[HSEsol] Li2SiO3 [Cmc21]: calculated largest spacing between adjacent energy levels near the Fermi level = 6.958 eV, calculated energy of the lowest unoccupied state relative to the highest occupied state = 6.958 eV
[HSE06] Zn7Se6Te [Imm2]: calculated largest spacing between adjacent energy levels near the Fermi level = 1.908 eV, calculated energy of the lowest unoccupied state relative to the highest occupied state = 1.908 eV
[DD-PBE0] Mg2ZnS3 [Cc]: calculated largest spacing between adjacent energy levels near the Fermi level = 4.651 eV, calculated energy of the lowest unoccupied state relative to the highest occupied state = 4.651 eV
[HSEsol] GaInSc2O6 [R3]: calculated largest spacing between adjacent energy levels near the Fermi level = 4.787 eV, calculated energy of the lowest unoccupied state relative to the highest occupied state = 4.787 eV
[PBEsol] In3AsS3 [P1], Si substituting for As, 1 in 4: calculated largest spacing between adjacent energy levels near the Fermi level = 0.209 eV, calculated energy of the lowest unoccupied state relative to the highest occupied state = 0.000 eV
[HSE06] LiH2OCl [Pmma], phosphorus replacing oxygen (P_O), 1 out of 8 (remark: doubtful): calculated largest spacing between adjacent energy levels near the Fermi level = 2.739 eV
[HSE06] W2BaO6 [C2/m], vanadium replacing tungsten, 1 out of 8: calculated largest spacing between adjacent energy levels near the Fermi level = 1.935 eV, calculated energy of the lowest unoccupied state relative to the highest occupied state = 0.789 eV, total spin moment per cell = 1 Bohr magnetons, maximum local spin moment = 1.307 Bohr magnetons
[PBEsol] AlCaLiN2 [P21/c], indium replacing calcium (In_Ca), 1 out of 8: calculated largest spacing between adjacent energy levels near the Fermi level = 1.645 eV, calculated energy of the lowest unoccupied state relative to the highest occupied state = 0.000 eV
[TASK] wurtzite CdS [P63mc]: calculated largest spacing between adjacent energy levels near the Fermi level = 2.675 eV, calculated energy of the lowest unoccupied state relative to the highest occupied state = 2.675 eV; vs experiment: band gap = 2.4 eV (295 K)
[DSH+SOC] Zr2La2GeO9 [C2/m], sulfur replacing oxygen (S_O) (site 7 of 7), 1 out of 18: calculated largest spacing between adjacent energy levels near the Fermi level = 6.078 eV, calculated energy of the lowest unoccupied state relative to the highest occupied state = 6.078 eV
[optB88-vdW] Ga8P6AsSb [Amm2]: calculated largest spacing between adjacent energy levels near the Fermi level = 0.618 eV, calculated energy of the lowest unoccupied state relative to the highest occupied state = 0.618 eV
[PBE0] WZn2CuO6 [P1], neutral oxygen monovacancy (V_O) (site 5 of 6), 30-site supercell (remark: doubtful: the result may owe much to the strain of another method's geometry): calculated largest spacing between adjacent energy levels near the Fermi level = 1.970 eV, calculated energy of the lowest unoccupied state relative to the highest occupied state = 1.970 eV
[vdW-DF2] titanite-type CaGe2O5 [C2/c], tin replacing calcium (Sn_Ca), 1 out of 4: calculated largest spacing between adjacent energy levels near the Fermi level = 1.975 eV, calculated energy of the lowest unoccupied state relative to the highest occupied state = 1.975 eV
[HSEsol] hexagonal delafossite CuYO2, mercury replacing copper (Hg_Cu), 1 out of 8: calculated largest spacing between adjacent energy levels near the Fermi level = 1.426 eV, calculated energy of the lowest unoccupied state relative to the highest occupied state = 1.040 eV, total spin moment per cell = 1 Bohr magnetons, maximum local spin moment = 0.201 Bohr magnetons; vs experiment: undoped CuYO2 (phase not stated): optical gap = 3.5 eV
[HSE06] InAl3B2As6 [P1, triclinic], Zn substituting for B (site 1 of 2), site fraction 1/8: calculated largest spacing between adjacent energy levels near the Fermi level = 0.856 eV, calculated energy of the lowest unoccupied state relative to the highest occupied state = 0.000 eV
[HSE06] cubic ZnO2, copper replacing zinc (Cu_Zn), 1 out of 16 (remark: doubtful): calculated largest spacing between adjacent energy levels near the Fermi level = 2.534 eV; vs experiment: ZnO2 (Pa-3): band gap = 4.5 eV (nanostructure, optical measurement)
[HISS] Co3B2O6 kotoite, indium replacing cobalt (In_Co) (site 2 of 2), 1 out of 12 (remark: not the ground state; doubtful: the cell isn't fully relaxed): calculated largest spacing between adjacent energy levels near the Fermi level = 3.576 eV, calculated energy of the lowest unoccupied state relative to the highest occupied state = 0.092 eV, total spin moment per cell = 32 Bohr magnetons, maximum local spin moment = 2.737 Bohr magnetons
[LDA] ZnCd2Te3 [Pm], neutral tellurium monovacancy (V_Te) (site 4 of 6), 24-site supercell: calculated largest spacing between adjacent energy levels near the Fermi level = 0.650 eV, calculated energy of the lowest unoccupied state relative to the highest occupied state = 0.650 eV
[HSE06] AgNaF4 [Fmmm]: calculated largest spacing between adjacent energy levels near the Fermi level = 4.307 eV, calculated energy of the lowest unoccupied state relative to the highest occupied state = 3.214 eV
[HSE12] AlNiLa3S7 [P63] (remark: not the ground state): calculated largest spacing between adjacent energy levels near the Fermi level = 3.323 eV, calculated energy of the lowest unoccupied state relative to the highest occupied state = 3.323 eV, maximum local spin moment = 1.617 Bohr magnetons
[r2SCAN+rVV10] Sn3Ge6Si14P [P1], far configuration: calculated largest spacing between adjacent energy levels near the Fermi level = 0.326 eV, calculated energy of the lowest unoccupied state relative to the highest occupied state = 0.000 eV
[HISS] RuAl2 [Fddd], Ga substituting for Al, 1 in 32: calculated largest spacing between adjacent energy levels near the Fermi level = 0.755 eV, calculated energy of the lowest unoccupied state relative to the highest occupied state = 0.755 eV; vs experiment: undoped RuAl2 (Fddd): band gap = 0.3 eV (polycrystal, 95% dense, Arrhenius fit of resistivity above 500 K)
[HSE06] PtSSe, iodine replacing selenium (I_Se) (site 3 of 4) in a sheet, 1 out of 12: calculated largest spacing between adjacent energy levels near the Fermi level = 1.586 eV, calculated energy of the lowest unoccupied state relative to the highest occupied state = 0.000 eV
[r2SCAN] Zn2MgSe2Te [Imm2], gold replacing magnesium (Au_Mg), 1 out of 5: calculated largest spacing between adjacent energy levels near the Fermi level = 0.972 eV, calculated energy of the lowest unoccupied state relative to the highest occupied state = 0.227 eV